Simulation summary

Crystal	Space group	System	Theory	Remark	Result	lab value
NiSi	-	(001) surface slab, ~9 Å thick, outermost Ni replaced by Pt	GGA-PBEsol	-	avg. NN distance rNN 2.340 Å; z_max − z_min of the atomic positions 7.862 Å; separation between a replacement atom and the closest atom in the rest of the thin film 2.324 Å	-
bcc Fe	Im-3m	(111) surface, 10.5 Å film	AM05	-	net magnetization 2.25 μ_B/atom	-
corundum-type V2O3	R-3c	(0001) slab, 9.6 Å slab	GGA-PBE	-	DOS near EF (about ±0.2 eV) 0.517 states/eV per atom; spin polarization P close to the Fermi level 79.02 %	-
GaInSSe	P-6m2	neutral V_{Ga}, 32 atoms per supercell	PBEsol+D3(BJ)	doubtful	total magnetization of the cell 0.329 μ_B; maximum atom-resolved spin moment 0.036 μ_B	-
SnHfS2Se2	P2/m	neutral V_{Se}, biaxially strained by +0.5% in the (100) plane, cell of 24 atoms	PBE+D3(BJ)	-	DOS near EF (about ±0.4 eV) 0.127 states/eV per atom	-
scacchite (MnCl2)	R-3m	sheet, 2 layers	LDA (VWN)+U	not the ground state	net magnetization 1.67 μ_B/atom	-
Cd2MgZn7Te10	Pm	-	GGA-PBEsol	-	calculated band gap 0.95 eV	-
PdAg3	Pm-3m	(111) slab, 4.7 Å slab	EAM (force field)	-	surface energy σ 1.03 J m⁻²	-
TiHfSi2	P21/m	(110) slab, 6.0 Å slab	GGA-PBE	-	DOS near EF (about ±0.2 eV) 0.790 states/eV per atom	-
TiHfO4	P21/m	(010) slab, 5.8 Å slab	GGA-PBE	-	calculated lowest direct band-gap energy E_dir 4.170 eV	-
Mo2S3Se	Cm	freestanding sheet, 2-layer	HSE06@PBE	-	calculated band gap 1.60 eV	Mo2S3Se (alloy, P63/mmc): optical gap 1.79 eV (1 layer, photoluminescence)
AlScN2	-	(11-20) surface slab, slab thickness ca. 9 Å, Miller indices {110} in the underlying cubic lattice, In substitution at the outermost Al positions	HSE	-	IP 4.33 eV	-
ZnSiPAs	R3m	neutral As_{Zn}, 28-atom host supercell, chemical potentials taken from the elemental phases	DFT-LDA	-	defect formation enthalpy ΔHf 2.00 eV	-
BiSb3Se6	Cm	freestanding sheet, 1L nanosheet	HSE06@PBE	-	IP 5.78 eV	-
monoclinic ZrO2	P21/c	(100) slab, 15.2 Å slab	revPBE	-	IP 6.90 eV	-
ScN	-	(110) film, about 10 Å thick, with Ti for the outermost Sc	DFT-LDA	-	DOS near EF (about ±0.2 eV) 0.482 states/eV per atom; spin polarization P close to the Fermi level 22.51 %; maximum atom-resolved spin moment 0.274 μ_B	-
GeSb2SeTe3	-	neutral V_{Te} (next to 3 Ge and 3 Sb) in a sheet, 28 atoms per supercell	GGA-PBE	doubtful	electron affinity 5.36 eV	-
Li3Al2	R-3m	(0001) surface, 18.8 Å film	GGA-PBE	-	surface energy σ 1.87 J m⁻²	-
ZnTe	F-43m	-	GGA-PBEsol	-	frequency of the highest optical mode at Γ in the computed cell 183.1 cm-1	-
9R Li	R-3m	(11-20) surface, 4.6 Å film	r²SCAN	-	calculated band gap 0.00 eV	bulk Li (R-3m): band gap 0 eV (a metal, no gap)
Ag2S	Cmcm	Au_{Ag} (3-fold site), 1 out of 16	GGA-PBEsol	-	cell parameter a 4.506 Å; b 7.275 Å; unit cell dimension c 7.369 Å; mean dopant–neighbour distance over the 3 closest atoms 2.578 Å; lattice volume change on a per-atom basis 3.853 %	-
Al2AgCuS2Se2	P1	-	DFT-LDA	-	effective mass of electrons 0.17 m0	-
double perovskite InAgCs2Br6	-	neutral V_{In}, 40-atom host supercell, chemical potentials taken from the elemental phases	r²SCAN	doubtful	defect formation enthalpy ΔHf 4.53 eV	-
NiPtSi2	P4mm	(110) slab, 9.2 Å slab	revPBE	-	DOS near EF (about ±0.2 eV) 0.228 states/eV per atom	-
Ba2OI2	Ibam	Se_{I}, 12.5% Se doping	GGA-PBE	-	total magnetization of the cell 0.998 μ_B; maximum atom-resolved spin moment 0.407 μ_B	-
Sb2Te3	R-3m	freestanding sheet, 2-layer	PBE+D3(BJ)	-	IP 4.64 eV	-
TiNbRu4Al2	R-3m	(10-10) surface, 5.0 Å film	GGA-PBEsol	-	E_vac − EF 4.27 eV	-
FeLiAs	-	(100) surface slab, roughly 8 angstroms thick	GGA-PBE	-	DOS near EF (about ±0.2 eV) 0.634 states/eV per atom; spin polarization P close to the Fermi level -25.50 %; maximum atom-resolved spin moment 2.127 μ_B	-
CuAu-ordered InGaP2	P-4m2	-	DFT-LDA	-	frequency of the highest optical mode at Γ in the computed cell 348.5 cm-1; energy relative to the composition-weighted average of InP and GaP in their F-43m forms 19.25 meV atom⁻¹; arithmetic mean of the Voigt and Reuss shear moduli 42.67 GPa; Hill-averaged Young's modulus 108.5 GPa; VRH Poisson's ratio 0.272; longitudinal wave velocity of the polycrystalline aggregate 5.435 km/s	-
fcc Cu	-	(110) slab, 6.3 Å slab	EAM (force field)	-	surface energy σ 1.39 J m⁻²	Cu (Fm-3m): mean surface energy 1.7 J/m² (approximate, solid-vapour)
FeTi2S2Se2	C2/m	(010) surface, 8.4 Å film	r²SCAN	doubtful	E_vac − EF 4.78 eV	-
Bi2Te3	R-3m	freestanding sheet, 3-layer	DFT-LDA	-	electron affinity 4.80 eV	Bi2Te3 (R-3m): electron affinity 5.2 eV